{"compound": "MoVTlCl₆", "space_group": "P3m1, no. 156", "method": "r2SCAN+U", "volume [Å³ per atom]": 29.3}
{"compound": "nitrate of soda (NaNO₃)", "space_group": "Pnma, no. 62", "expt.": "NaNO3 (R-3c): volume = 12.28 Å³/atom (diffraction)", "method": "r2SCAN+rVV10", "volume [Å³ per atom]": 11.5}